DFT results

SiGe3 (space group P3m1, no. 156), +1% (0001) biaxial strain by PBE => volume 23.4 Å³ per atom
Pb3MgO4 (space group P4/mmm) by LDA => volume 15.9 Å³ per atom
TiWSiGe (space group Pmm2, no. 25) by r2SCAN => volume 15.1 Å³ per atom
AuCuSn2 (space group P-3m1), +2% biaxial strain in the (0001) plane by PBEsol => volume 21.0 Å³ per atom
In4TeSe2S (space group P3m1, no. 156), P3m1 ordering, 12% unlike pairs by PET-OMat-S+D3(BJ) (machine-learned potential) => volume 30.1 Å³ per atom
barium zirconium antimonide BaZrSb6 (space group C2/m, no. 12), +1.2% (001) biaxial strain by PET-MAD-S 1.6 (machine-learned potential) => volume 32.3 Å³ per atom
macedonite (PbTiO3) by r2SCAN => volume 13.2 Å³ per atom [measured: volume = 12.66 Å³/atom (90 K, diffraction)]
AlIn3Sb2As2 (space group Pm, no. 6) by PBE => volume 31.6 Å³ per atom
Li2InGaO4 (space group P-6m2) by PBE => volume 12.5 Å³ per atom
AlVO3 (space group Pm-3m) by vdW-DF => volume 9.8 Å³ per atom
Al4AsSb3 (space group I-42m), -2.4% biaxial strain in the (001) plane by PBEsol => volume 26.9 Å³ per atom
tin zinc oxide SnZnO2 (space group P4mm, no. 99) by PBE+D3(BJ) => volume 16.7 Å³ per atom
Ba3AsPO8 (space group R3m), +1.5% uniaxial strain along [0001] by r2SCAN => volume 15.4 Å³ per atom
Ti-Cu-Al compound Ti2CuAl (space group P4/mmm, no. 123) by r2SCAN (remark: doubtful) => volume 15.2 Å³ per atom
strontium bismuth niobium sulfide Sr2BiNbS6 (space group P4/mmm, no. 123) by PBE => volume 26.0 Å³ per atom
Cr2OTeI2 (space group Pmm2, no. 25) by r2SCAN+rVV10 => volume 25.6 Å³ per atom
zinc-blende GaN (space group F-43m), +2.4% uniaxial strain along [001] by revPBE+D3 => volume 12.0 Å³ per atom [measured: unstrained GaN (P63mc): volume = 11.52 Å³/atom (diffraction)]
SiSn (space group R3m, no. 160) by GFN1-xTB (tight binding) => volume 27.3 Å³ per atom
Li-Pd compound LiPd (space group P-6m2, no. 187) by CHGNet 0.3.0 (machine-learned potential) => volume 14.0 Å³ per atom [measured: volume = 13.85 Å³/atom (diffraction)]
CoAl2 (space group I4/mmm) by r2SCAN => volume 14.7 Å³ per atom
rocksalt SnSe, -1.2% (110) biaxial strain by PET-OMat-S (machine-learned potential) => volume 27.4 Å³ per atom [measured: unstrained SnSe (Fm-3m): volume = 27.27 Å³/atom (diffraction)]
Ge2STe (space group Pm, no. 6), +0.8% (001) biaxial strain by LDA => volume 23.8 Å³ per atom
CV2 (space group P-3m1), +2.25% biaxial strain in the (0001) plane by PBEsol => volume 10.9 Å³ per atom [measured: unstrained CV2 (Pbcn): volume = 10.99 Å³/atom (diffraction)]
Ta2NbSbO10 (space group Pm, no. 6) by PET-OMAD-S (machine-learned potential) => volume 13.8 Å³ per atom
zinc indium gallium telluride ZnInGaTe4 (space group C2, no. 5), +1.5% (001) biaxial strain by r2SCAN => volume 33.2 Å³ per atom
IrCo3GeSi3 (space group R3, no. 146), 2.5 GPa by SevenNet-l3i5 (machine-learned potential) => volume 11.8 Å³ per atom
Mn-Pt-Ni compound MnPt5Ni6 (space group P4/mmm, no. 123), -2% (001) biaxial strain by r2SCAN => volume 12.8 Å³ per atom
CuAu-ordered Ga2PAs by LDA => volume 20.8 Å³ per atom
In4SbBi3 (space group Amm2, no. 38), ε_[010] = -0.8%, uniaxial by SevenNet-l3i5 (machine-learned potential) => volume 31.0 Å³ per atom
InAlAsSb (space group Pmm2, no. 25), -1% (001) biaxial strain by PBE => volume 29.2 Å³ per atom
Zn6WTeN8 (space group Pm, no. 6), ε_[001] = +1.2%, uniaxial by PBE => volume 13.0 Å³ per atom
NbC (space group P63/mmc) by PBE => volume 11.2 Å³ per atom [measured: NbC (Fm-3m): volume = 11.16 Å³/atom (diffraction)]